dihafnium sulfide (Hf2S) (space group P63/mmc), -1.6% (0001) biaxial strain
functional: SevenNet-l3i5 (machine-learned potential)
volume: 19.2 Å³ per atom

PrFe2GaP (space group I4mm)
functional: SevenNet-l3i5 (machine-learned potential)
volume: 16.3 Å³ per atom

2H-WTe2 (space group P63/mmc)
functional: rVV10
volume: 26.5 Å³ per atom

RhCu (space group Pmmn)
functional: PET-OMat-S (machine-learned potential)
volume: 13.2 Å³ per atom

MgCd2Zn3Se6 (space group P31m), +2.4% [1-100] uniaxial strain
functional: PET-OMAD-S+D3(BJ) (machine-learned potential)
volume: 24.2 Å³ per atom

ZrSeTe (space group P-6m2), -1% [11-20] uniaxial strain
functional: PBE+D3(BJ)
volume: 26.6 Å³ per atom

SrY2CoO5 (space group Immm), -1.2% biaxial strain in the (001) plane
functional: PBEsol
volume: 12.6 Å³ per atom

NbWAl2N4 (space group P3m1)
functional: PBEsol
volume: 11.4 Å³ per atom

Hf2ZrTi2N5 (space group R3m), +1.5% (0001) biaxial strain
functional: PET-OMat-S (machine-learned potential)
volume: 11.1 Å³ per atom

GaSc3O6 (space group R-3)
functional: PBE
volume: 12.0 Å³ per atom

sphalerite zinc telluride
functional: MACE-MPA-0 (machine-learned potential)
volume: 29.9 Å³ per atom
experiment: volume = 28.22 Å³/atom (diffraction)

SnWO5 (space group Pmc21)
functional: PBE
volume: 16.6 Å³ per atom

KSrZrNbO6 (space group P4/nmm)
functional: r2SCAN
volume: 13.6 Å³ per atom

Hg2GaBC2 (space group P-6m2)
functional: PBEsol
volume: 15.2 Å³ per atom

half-Heusler ZrPdSn
functional: PBEsol
remark: doubtful
volume: 20.9 Å³ per atom
experiment: volume = 21.05 Å³/atom (diffraction)

B-Ta2O5 (space group C2/c), at 2 GPa
functional: PBEsol
volume: 11.8 Å³ per atom
experiment: Ta2O5 (Pmmm) at ambient pressure: volume = 12.73 Å³/atom (diffraction)